DFT results

Mn2TaAs2F3 in C2 by PBE0 → theoretical Eg^dir 2.21 eV, crystallographic density Dx 5.49 g/cm^3
ScIn2 in Cmmm by r²SCAN → ΔHf -0.47 eV per atom
α-iron disilicide by r²SCAN → theoretical band gap 0.00 eV; vs experiment: FeSi2 (β, Cmce): band gap 0.83 eV (single crystal, indirect, p-type, extrapolated to 0 K, exciton binding energy of 12.6 meV assumed, optical absorption)
Pb4Mn3AlO4(BO3)4 in P-1 by r2SCAN+U → net magnetization 0.43 μB per atom
manganese oxyhydroxide (MnO(OH)) in Pmn21, double counting: following, kelvin: 600 by PBEsol+DMFT at 600 K, paramagnetic → PM-state E_gap (DMFT) 1.8 eV, largest PM-state long-lived site magnetic moment along one axis calculated with DMFT 3.9 Bohr magnetons, maximum root-mean-square z component of the instantaneous local moment in DMFT 3.99 Bohr magnetons
V11Ga2Al3 in Cmm2 by GGA-PBE → ΔHf -0.17 eV per atom
Ti5Al3 in I4/mmm by r²SCAN → net magnetization 0.00 μB per atom
sodium yttrium chloride (Na3YCl6) in R-3 by GGA-PBE → net magnetization 0.00 μB per atom
Ca(HSO4)2·H2O in C2/c by DD-r2SCANH → theoretical band gap 10.75 eV
Cu5Fe2Cr3O10 in C2/m by r2SCAN+U → ΔHf -1.55 eV per atom
alpha-Al2O3 in R-3c by r2SCAN, at 300 K with vibrations → phonon-corrected volume V at 300 K from the r2SCAN meta-GGA 8.59 Å^3/atom; vs experiment: volume 8.50 Å³/atom (diffraction)
Rb2CrO3 in Cmcm by r2SCAN+U → maximum local magnetic moment 1.42 Bohr magnetons, saturation magnetisation μ_0M_s 0.00 T, energy advantage of parallel spin alignment over the best alternative arrangement -49 meV per magnetic atom
cubic Rb2KScF6 by HSE → net magnetization 0.00 μB per atom
Sb2AsTe2 in C2/m by r2SCAN+rVV10 → mean atomic volume 30.6 Å^3/atom
nickel bromide (NiBr2) in Pnnm, spin-unpolarized by r2SCAN+rVV10 → ΔHf -0.37 eV per atom; vs experiment: NiBr2 (R-3m): formation enthalpy -216.3 kJ/mol (298 K)
TlLaO3 in R-3 by r²SCAN → ΔHf -2.17 eV per atom